{"compound": "Mg2Hg4SeS5", "space_group": "Cm, #8", "method": "DFT (PBEsol)", "hole conductivity effective mass (directional harmonic mean) [m₀]": 0.282, "Voigt–Reuss–Hill shear modulus [GPa]": 15.67, "E_Hill [GPa]": 43.04, "max. Γ phonon freq. (computed cell) [cm⁻¹]": 343.0, "MgHg2S3–MgHg2Se3 mixing energy (Cmc21 endmembers as reference) [meV atom⁻¹]": 7.258, "ν_VRH": 0.374}
{"compound": "LaZr2Zn", "space_group": "P4/mmm, #123", "method": "DFT (PBEsol)", "electronic DOS in a window of about ±0.2 eV centered on the Fermi energy [states/eV per atom]": 0.665, "average Fermi velocity [10⁵ m/s]": 3.308, "polarization-averaged intraband plasma energy [eV]": 3.467, "in-plane Drude plasma frequency [eV]": 3.738, "ħω_p,c [eV]": 2.848, "ρ × λ (directional average) [10⁻¹⁶ Ω m²]": 18.18}
{"compound": "LiVCoAl", "space_group": "F-43m", "system": "+2.4% biaxial strain in the (001) plane", "method": "WC", "computed minimum direct band gap [eV]": 0.798}
{"compound": "NiAs-type cobalt monoantimonide", "space_group": "P6_3/mmc, #194", "method": "DFT (PBEsol)", "K0 [GPa]": 153}
{"compound": "AgZn3InSe5", "space_group": "P1, #1", "system": "at the lattice parameters of AgZn3InS5", "method": "r²SCAN0", "remark": "doubtful: a control may not isolate what it is meant to, or may not be quite as described", "computed minimum direct band gap [eV]": 3.197}
{"compound": "ThCr2Si2-type SrCo2Si2", "method": "HSE12", "remark": "without LO-TO splitting", "highest-frequency Γ mode without LO–TO splitting [cm⁻¹]": 413}
{"compound": "Cs2RbAsF6", "space_group": "Fm-3m", "method": "r2SCAN meta-GGA", "lowest optical phonon frequency at Γ (imaginary shown as negative) [cm⁻¹]": -74.47}
{"compound": "GePb3C3Sn", "space_group": "Cm, #8", "method": "r2SCAN meta-GGA", "heat of formation [eV atom⁻¹]": 1.06}
{"compound": "HgGaAlTe2SSe", "space_group": "P1", "method": "PBE0", "computed band gap [eV]": 2.28}
{"compound": "Ga5NAs4", "space_group": "Imm2", "method": "DFT (PBEsol)", "lowest optical phonon frequency at Γ (imaginary shown as negative) [cm⁻¹]": 60.89}
{"compound": "beta-beryllium oxide", "method": "DFT (PBEsol)", "static dielectric constant": 6.9, "measured": "BeO (P63mc): static permittivity = 6.7 (ceramic)"}
{"compound": "MoPt2Ni", "space_group": "P4/mmm", "method": "WC", "net magnetization [μ_B/atom]": 0.36}
{"compound": "alpha-PbO2-type germanium dioxide", "system": "biaxially strained by +1.5% in the (001) plane", "method": "DFT (PBEsol)", "remark": "without LO-TO splitting", "highest-frequency Γ mode without LO–TO splitting [cm⁻¹]": 756, "measured": "unstrained GeO2 (rutile, P42/mnm): highest zone-centre phonon = 870 cm⁻¹ (B2g Raman)"}
{"compound": "VPtGa", "space_group": "F-43m, #216", "method": "DFT-LDA", "remark": "without LO-TO splitting", "highest-frequency Γ mode without LO–TO splitting [cm⁻¹]": 233}
{"compound": "HfIrPdIn", "space_group": "F-43m", "method": "DFT (PBEsol)", "K0 [GPa]": 190}
{"compound": "delafossite YCuO2", "space_group": "R-3m, #166", "method": "DFT (PBEsol)", "remark": "doubtful: it relaxed to a cell whose proportions differ from the given one's by over 8%", "K0 [GPa]": 127}
{"compound": "two-layer pseudowollastonite (calcium metasilicate)", "method": "M06-SX", "computed band gap [eV]": 6.79}
{"compound": "Ba2LuPdO6", "space_group": "Fm-3m, #225", "method": "DFT (PBEsol)", "ν_VRH": 0.271, "vL (polycrystal) [km s⁻¹]": 5.695, "speed of sound (shear waves, polycrystal) [km s⁻¹]": 3.195, "Debye temperature (elastic) [K]": 440.4}
{"compound": "WTaMoRu", "space_group": "P4mm", "method": "MS0", "V/N [Å³/atom]": 15.6}
{"compound": "ScPd4Au", "space_group": "F-43m, #216", "method": "DFT-LDA", "electronic DOS in a window of about ±0.2 eV centered on the Fermi energy [states/eV per atom]": 0.584}
{"compound": "GaZrCN", "space_group": "R3m", "method": "r2SCAN meta-GGA", "remark": "doubtful", "hole conductivity effective mass (directional harmonic mean) [m₀]": 0.319}
{"compound": "Hf2CSe", "space_group": "R3m", "method": "MACE-MPA-0 (machine-learned potential)", "Voigt–Reuss–Hill shear modulus [GPa]": 98.73, "E_Hill [GPa]": 248.1, "single-crystal elastic constant C11 [GPa]": 312.8, "single-crystal elastic constant C12 [GPa]": 108.7, "single-crystal elastic constant C13 [GPa]": 102.1, "single-crystal elastic constant C33 [GPa]": 277.5}
{"compound": "Co4ZrTaSi4", "space_group": "Cmmm, #65", "method": "PET-MAD-S 1.6 (machine-learned potential)", "lowest optical phonon frequency at Γ (imaginary shown as negative) [cm⁻¹]": 76.66}
{"compound": "Sr4Cd3AgIn4", "space_group": "Pm, #6", "method": "r2SCAN meta-GGA", "V/N [Å³/atom]": 28.8}
{"compound": "ZnIn2GeN4", "space_group": "I-42m", "method": "HSE06 hybrid DFT", "lowest optical phonon frequency at Γ (imaginary shown as negative) [cm⁻¹]": 144.2}
{"compound": "KRb2YI6", "space_group": "R-3, #148", "method": "LAK", "remark": "doubtful", "average electron effective mass [m₀]": 1.82}
{"compound": "ZnV2O6", "space_group": "Amm2", "method": "r2SCAN meta-GGA", "largest V–ligand distance in the first coordination shell [angstrom]": 1.842}
{"compound": "half-Heusler TiPtGe", "space_group": "F-43m, #216", "method": "DFT-LDA", "V/N [Å³/atom]": 16.9}
{"compound": "NbCo2Ni", "space_group": "P4/mmm", "method": "r²SCAN-L", "V/N [Å³/atom]": 12.0}
{"compound": "ilmenite-type manganese metagermanate", "method": "vdW-DF2", "V/N [Å³/atom]": 11.3, "measured": "MnGeO3 (Pbca): volume = 12.07 Å³/atom (diffraction)"}
{"compound": "Sr2AgGa", "space_group": "Fm-3m, #225", "method": "r2SCAN meta-GGA", "heat of formation [eV atom⁻¹]": -0.30}
{"compound": "Ti2NbRhAl4", "space_group": "Pmmm, #47", "method": "DFT (PBEsol)", "heat of formation [eV atom⁻¹]": -0.52}